Computed values

Stillinger-Weber (force field) gives ordered Hg0.5Zn0.5Te (P-4m2, #115) (-2.25% uniaxial strain along [110], other dimensions held) a lowest optical-branch frequency at the BZ center (negative for an imaginary mode) of 64.37 cm-1.
GGA-PBE predicts that Ba2ZrSnO6 (Fm-3m) has an atomic volume of 14.8 Å3/atom.
HSE predicts that Ba2ZrPbO6 (P4/mmm, #123) (at 2.5 GPa) has a computed minimum direct band gap of 2.284 eV.
GGA-PBE predicts that RuNi3Ge4 (Pm, #6) has an average DOS within approximately ±0.2 eV of the Fermi level of 0.290 states/eV per atom.
GGA-PBE predicts that NiAs-type MoN (P63/mmc, #194) (-1% uniaxial strain along [1-100]) (remark: doubtful: the k-mesh, or the interpolation on it, may be too coarse) has an average DOS within approximately ±0.2 eV of the Fermi level of 0.476 states/eV per atom and an average band velocity magnitude at EF of 6.845 10⁵ m/s.
LDA predicts that ordered PtTe0.5Se1.5 (P2/m, #10) (+2% biaxial strain in the (001) plane, other dimensions held) (remark: doubtful) has an average DOS within approximately ±0.4 eV of the Fermi level of 0.289 states/eV per atom.
AM05 gives InGa4Sb3As2 (R3m) a computed E_gap of 0.00 eV.
r²SCAN gives Li5AgO2S (P4/mmm, #123) (+0.75% uniaxial strain along [100]) (remark: doubtful) an effective mass of electrons of 0.81 m_e.
r²SCAN gives ordered Ta0.5Nb0.5O2 (Cmmm, #65) (at 5 GPa) an atomic volume of 11.6 Å3/atom.
PET-OMat-S (machine-learned potential) gives SnSiC2 (P3m1) (P3m1 order with 25% unlike pairs) a ΔHf of 0.42 eV per atom.
GGA-PBE gives Y2Fe5Co12 (R-3m, #166) a computed lowest unoccupied minus highest occupied band energy on the Brillouin-zone sampling grid (can exceed the band gap, 0 if smaller than 0.1 eV) of 0.00 eV.
HSE gives Sc2Al3B3N8 (Pm, #6) (at 2 GPa) a computed E_gap of 3.49 eV.
PET-OMat-S+D3(BJ) (machine-learned potential) gives AgCuF4 (P21/c, #14) (+3.6% shear strain between [001] and [010]) an E_strain of 0.347 meV/atom and a τ of 0.242 GPa.
In the lab, SrSi6N8 (Imm2) shows a volume of 11.64 Å³/atom (diffraction). PET-OMat-S (machine-learned potential) gives SrSi6N8 (Imm2, #44) an atomic volume of 12.0 Å3/atom.
HSE06@PBE predicts that MgSnO2 (P4mm) has a computed E_gap of 2.43 eV.
MACE-MPA-0 (machine-learned potential) gives Ba2ZrNbO6 (Fm-3m, #225) a Hill-averaged shear modulus GH of 75.53 GPa, a Hill-averaged Young's modulus of 194.0 GPa, a ΔE relative to P4/mmm of -0.87 meV/atom, a ν (Hill average) of 0.284, a polycrystalline P-wave velocity of 6.361 km s⁻¹ and a vt (polycrystal) of 3.491 km s⁻¹.